{"formula": "Zr4Ti4ZnAg3", "sg": "I4mm", "xc": "PBEsol", "formation energy [eV/atom]": -0.08}
{"formula": "Co4Ni3Al", "sg": "P2/m, monoclinic", "xc": "PBEsol", "net magnetic moment [μB/atom]": 0.89}
{"formula": "CrPt4", "sg": "I4/m, tetragonal", "xc": "PBEsol+DMFT", "remark": "not the ground state", "largest lasting moment of a d shell in the paramagnet [μB]": 3.457, "largest instantaneous moment of a d shell [μB]": 3.722}
{"formula": "MoCo4Al5", "sg": "P4/mmm, tetragonal", "case": "-3% biaxial strain in the (100) plane", "xc": "r2SCAN", "mean in-plane stress, positive in tension [GPa]": -8.472}
{"formula": "Sr2Cu2MgO2Se2", "sg": "I4/mmm", "xc": "PBEsol", "volume [Å³/atom]": 16.4}
{"formula": "YAlO3", "sg": "Pnma", "case": "-0.5% biaxial strain in the (001) plane", "xc": "HSE06+BSE", "refractive index at 589 nm with excitons": 2.030, "lab value": "unstrained YAlO3 (Pnma): refractive index = 1.96"}
{"formula": "Li2O", "sg": "P42/mnm, tetragonal", "xc": "PBEsol", "bulk modulus [GPa]": 70, "lab value": "Li2O (Fm-3m): bulk modulus = 89 GPa (room temperature or extrapolated to static limit)"}
{"formula": "Mg3CdF8", "sg": "Cmmm", "case": "+3% biaxial strain in the (100) plane, other dimensions held", "xc": "HSE06@PBE", "computed band gap [eV]": 6.84}
{"formula": "NaCdI3", "sg": "R-3, rhombohedral", "xc": "LDA", "mean electron effective mass [m_e]": 0.23}
{"formula": "Ba2SrPbS4", "sg": "P2/m, monoclinic", "case": "on the lattice of Ba2SrCaS4", "xc": "r2SCAN", "mean distance to the nearest neighbour [Å]": 3.047, "mean distance from the Pb site to its 6 nearest neighbours [Å]": 3.028}
{"formula": "Cs6H4ClF", "sg": "C2/m, monoclinic", "xc": "r2SCAN+D3(BJ)", "remark": "doubtful", "hole mass (harmonic mean over directions) [m_e]": 1.697}
{"formula": "CrS2", "sg": "Fd-3m", "xc": "r2SCAN", "net magnetic moment [μB/atom]": 0.71}
{"formula": "Pb3HfMn2O9", "sg": "P-3m1, trigonal", "xc": "HSE06", "net magnetic moment [μB/atom]": 0.00}
{"formula": "WRu8", "sg": "I4/mmm, tetragonal", "case": "+1.5% shear strain between [001] and [110]", "xc": "HSE06", "computed band gap [eV]": 0.00}
{"formula": "ScAl2B5N8", "sg": "P3m1", "xc": "r2SCAN+D3(BJ)-ATM", "formation energy [eV/atom]": -0.50}
{"formula": "WTe2", "sg": "P-6m2, hexagonal", "case": "-1% biaxial strain in the (0001) plane", "xc": "TASK", "remark": "doubtful", "mean electron effective mass [m_e]": 0.48}
{"formula": "N", "sg": "R-3c, rhombohedral", "case": "at 2 GPa", "xc": "GW (G0W0@HSE06)", "computed band gap [eV]": 13.04, "lab value": "N2 (Pa-3): optical gap = 8.5 eV (film, 6 K, VUV absorption)"}
{"formula": "K2CaPbI6", "sg": "Fm-3m", "case": "on the lattice of K2CaPbBr6", "xc": "DSH", "onset of strong absorption (10 per μm) [eV]": 4.752, "reflectance at 589 nm [%]": 12.13, "refractive index at 589 nm": 2.069, "extinction coefficient at 589 nm": 0.000, "refractive index at 193 nm": 2.297, "extinction coefficient at 193 nm": 1.056}
{"formula": "C8H8Cl4", "sg": "P21/c", "xc": "r2SCAN+rVV10+SOC", "volume [Å³/atom]": 11.8}
{"formula": "Ni4Cu5Ru3", "sg": "P3m1, trigonal", "xc": "r2SCAN", "formation energy [eV/atom]": 0.24}
{"formula": "In2VAsO8", "sg": "I-4, tetragonal", "xc": "PBEsol", "remark": "doubtful", "mean electron effective mass [m_e]": 3.10}
{"formula": "rhombohedral Lu6MoO12", "sg": "R-3", "xc": "PBEsol", "formation energy [eV/atom]": -3.31}
{"formula": "MoNi3", "sg": "Pmmm", "xc": "PBEsol", "density of states within about 0.2 eV of the Fermi level [states/eV per atom]": 1.057, "mean Fermi velocity [10⁵ m/s]": 2.828, "shear modulus (Hill average) [GPa]": 99.46, "Young's modulus (Hill average) [GPa]": 263.3, "energy relative to the Pmmn structure [meV/atom]": 94.25, "Poisson's ratio (Hill average)": 0.324}
{"formula": "vacancy-ordered double perovskite Cs2PtCl6", "sg": "Fm-3m", "case": "+1.6% uniaxial strain along [110]", "xc": "PET-MAD-S 1.6 (machine-learned potential)", "volume [Å³/atom]": 31.0, "lab value": "unstrained Cs2PtCl6 (Fm-3m): volume = 29.35 Å³/atom (diffraction)"}